First-principles data

We ran DFT (PBE) on a neutral Al interstitial in In5AlN6 (P3m1) (36-atom cell, from the pure elements) (remark: doubtful: it includes the strain energy of another functional's geometry) and found that its E_form is 2.69 eV.
When the rock-salt scandium mononitride (001) surface (Fm3̄m) (thickness t = 6.8 Å) is calculated with DFT (PBE), the ionization potential (IP) is 3.50 eV.
When Sn4S7Se (Cm) is calculated with PBE+D3(BJ) (remark: doubtful), the orientationally averaged effective hole mass (harmonic average) is 0.589 m₀.
We ran DFT (PBE) on a niobium substitutional on titanium (site 3 of 3) in ordered Hf₀.₅Ti₁.₅CN (Pm) (1 of 12 replaced) and found that its substitution energy E_sub is 0.90 eV.
When a (100) film of Y3Ag2 (about 8 Å thick) is calculated with DFT-LDA, the electronic density of states near the Fermi level (within about 0.2 eV) is 1.333 states/eV per atom.
We ran DFT (PBE) on a germanium substitutional on aluminum (site 1 of 5) in ordered AlP₀.₂As₀.₈ (Cm) (1 of 15 replaced) and found that its length of lattice vector a is 6.989 Å, its unit-cell parameter b is 4.028 Å, its c-axis length is 16.62 Å, its average distance from the impurity site to the 4 nearest atoms is 2.553 Å and its relative change in volume per atom is 0.822 %.
We ran HSE06 hybrid DFT on strontium selenide (SrSe) (I4/mmm) (+3% biaxial strain in the (001) plane) and found that its theoretical maximum bandgap in the neighbourhood of the Fermi energy is 3.089 eV and its theoretical energy separation between the highest filled and lowest empty states is 3.089 eV. Measurements on unstrained SrSe (phase not stated) find a band gap of 3.81 eV (2 K, indirect, X-Γ).
When Pb substituting for Mo (next to 4 Mo and 4 W) in WMo2 (C2/m) (6.25% Pb) is calculated with r2SCAN meta-GGA, the electronic density of states near the Fermi level (within about 0.4 eV) is 0.526 states/eV per atom.
When SrAgNiAs₂ (I4̄m2) is calculated with DFT (PBEsol) (remark: without LO-TO splitting), the highest-frequency Γ mode without LO–TO splitting is 220 cm^-1.
When ZrGeHf4O12 (I222) is calculated with revTPSS (remark: doubtful: it includes the strain energy of another functional's geometry), the formation enthalpy is -2.89 eV per atom.
We ran PET-MAD-S 1.6 (machine-learned potential) on Sn2Sb2Se5 (Cm) (remark: without LO-TO splitting) and found that its highest-frequency Γ mode without LO–TO splitting is 177 cm^-1.
We ran DFT-LDA on palladium diarsenide (PdAs₂) (C2/c) and found that its cell volume per atom is 18.8 A^3/atom. In the lab, PdAs2 (Pa-3) shows a volume of 17.87 Å³/atom (diffraction).
When MgZn2S2Se (P3m1) is calculated with DFT (PBE), the minimum optical phonon frequency ω_min at the Γ point (imaginary modes negative) is 54.02 cm^-1 and the mean electronic dielectric constant ε_∞ is 5.573.
When a neutral vacant tellurium site (site 3 of 3) in BiSb₃Se₃Te₃ (P1) (30 atoms per supercell, pure elements as reference) is calculated with PBE+D3 (remark: doubtful: it includes the strain energy of another functional's geometry), the E_form is 1.41 eV.
When the (001) surface of α-cristobalite-like CO2 (P41212) (7.0 Å film) is calculated with PBE+D4 (remark: doubtful: it includes the strain energy of another functional's geometry), the surface formation energy is -0.45 J/m^2.
We ran DFT (PBE) on the Si₂CGe (112̄0) surface (P3m1) (thickness t = 3.4 Å) (remark: doubtful: it includes the strain energy of another functional's geometry) and found that its surface formation energy is 0.31 J/m^2.